Calculated properties

PET-OMAD-S (machine-learned potential) predicts that Al7 As1 N3 P3 (space group Imm2) has an energy of formation of -0.70 eV/atom.

DFT-PBEsol gives Mn1 Sc1 Se3 (space group Pnma) a volume of 19.8 Å³/atom.

PET-MAD-S 1.6 (machine-learned potential) gives La2 Nb1 O8 Ta1 (space group Pnc2) (P = 12 GPa) a volume of 13.4 Å³/atom.

WC predicts that As1 Ga1 P2 Sb2 (space group Imm2) has an energy of formation of 0.23 eV/atom.

DFT-HSE06 predicts that Ge6 S1 Se3 Te2 (space group P3m1) has an energy of formation of -0.11 eV/atom.

PET-OMat-S (machine-learned potential) predicts that Pb5MgSe3Te3 (space group P3m1) (-3% biaxial strain in the (11-20) plane) has an energy relative to the unstrained cell of 11.84 meV/atom and a mean in-plane stress, positive in tension of -2.136 GPa.

DFT-r2SCAN predicts that N1 O1 Zr6 (space group R$\bar{3}$) (remark: without LO-TO splitting) has a top optical phonon of 497 cm-1.

DFT-PBEsol gives Co1 Cr3 (space group Cmcm) (remark: doubtful) an energy of formation of 0.10 eV/atom.

DFT-PBEsol gives Gd1 Li1 S2 (space group R$\bar{3}$m) (using the GdInS$_2$ cell parameters) a mean distance to the nearest neighbour of 2.868 Å and a mean distance from the Li site to its 6 nearest neighbours of 3.087 Å.

DFT-PBEsol predicts that Co6 Mo7 (space group R$\bar{3}$m) has an energy of formation of -0.06 eV/atom.

DFT-PBEsol gives Ga1 P1 Rb1 (space group C2/m) a mean electron mass of 0.22 m_e.

SevenNet-l3i5 (machine-learned potential) gives MgSnGeO5 (space group C2/c) (remark: without LO-TO splitting) a top optical phonon of 784 cm-1.

PET-OMat-S (machine-learned potential) gives Ca1 Co1 Ir1 La1 (space group Amm2) (remark: without LO-TO splitting) a top optical phonon of 285 cm-1.

DFT-PBEsol gives Nb4Pd4Si3Ge (space group Pm) (-3.6% uniaxial strain along [010]) a density of states within about 0.4 eV of the Fermi level of 0.552 states/eV per atom, an energy relative to the unstrained cell of 8.147 meV/atom and a uniaxial stress, positive in tension of -4.625 GPa.

rev-vdW-DF2 gives SnV2S6 (space group C2/m) (spins ferromagnetic) a net moment of 0.09 μB/atom.

DFT-PBEsol gives Ga2 Rh1 (space group P4/mmm) a volume of 16.8 Å³/atom.

DFT-r2SCAN gives Ag4 Sc5 Tl1 (space group P4/mmm) (remark: doubtful: the average over energy may be far from the value at the Fermi level itself, and can even change the other way) a density of states within about 0.2 eV of the Fermi level of 0.752 states/eV per atom.

rMS-RPBEl predicts that CuSO4 (space group I-4) (on the lattice of AgSO4) (remark: doubtful: it relaxed to a cell whose proportions differ from the given one's by over 8%) has a largest spin moment on one atom of 0.702 μB. Experimentally, unstrained CuSO4 (Pnma) has an ordered moment of 1 μB (for Cu, roughly, by neutron diffraction).

PET-OMat-S+D3(BJ) (machine-learned potential) predicts that Ga2 Se1 Te1 (space group P6$_3$mc) ((0001) in-plane biaxial strain of -1.6%) has a volume of 26.6 Å³/atom.

DFT-r2SCAN predicts that Li2HgSiS2Se2 (space group Fmm2) has a volume of 22.3 Å³/atom.

DFT-r2SCAN gives As6 Ge3 Mg4 P2 Si1 (space group P1) (+0.75% uniaxial strain parallel to [001]) a volume of 23.7 Å³/atom.

DFT-r2SCAN predicts that Bi2 Fe1 O8 Rh1 (space group Cmmm) has a net moment of 0.42 μB/atom.

r2SCAN+rVV10 gives C$_{18}$H$_4$I$_4$N$_4$S$_4$ (space group P$\bar{1}$) (P = 4 GPa) (remark: doubtful) a mean electron mass of 0.81 m_e.

r2SCAN+rVV10+SOC predicts that Ta3 W1 (space group Immm) has a calculated band gap of 0.00 eV.

DFT-HSE06 predicts that Mn3 O8 Sb1 Zn2 (space group R$\bar{3}$m) (remark: not the ground state) has a calculated band gap of 0.00 eV.

BEEF-vdW predicts that Au5Cu4Bi (space group P3m1) has an energy of formation of 0.05 eV/atom.

DFT-HSE06 gives Au1 Br2 Cl1 K2 Rb2 (space group P2/m) a calculated band gap of 3.72 eV.

WC predicts that S4 Se1 Sn5 (space group I4/m) (remark: doubtful: it includes the strain energy of another functional's geometry) has an energy of formation of -0.46 eV/atom.

rSCAN predicts that TaNb3AsP3 (space group Cm) has a density of states within about 0.2 eV of the Fermi level of 0.128 states/eV per atom.

DFT-r2SCAN predicts that Zn2Ge2PAs3 (space group P1) (+1% uniaxial strain along [100]) has a longest distance from As to its first shell of neighbours of 2.536 Å and a mean transverse strain of -0.224 %.

vdW-DF-cx gives α-PbO2-type magnesium dihydride (-1.6% uniaxial strain parallel to [010]) a hole mass (harmonic mean over directions) of 1.112 m_e.

DFT (LDA) predicts that Ge1 Hg1 Sr2 (space group Fm$\bar{3}$m) has a volume of 27.6 Å³/atom.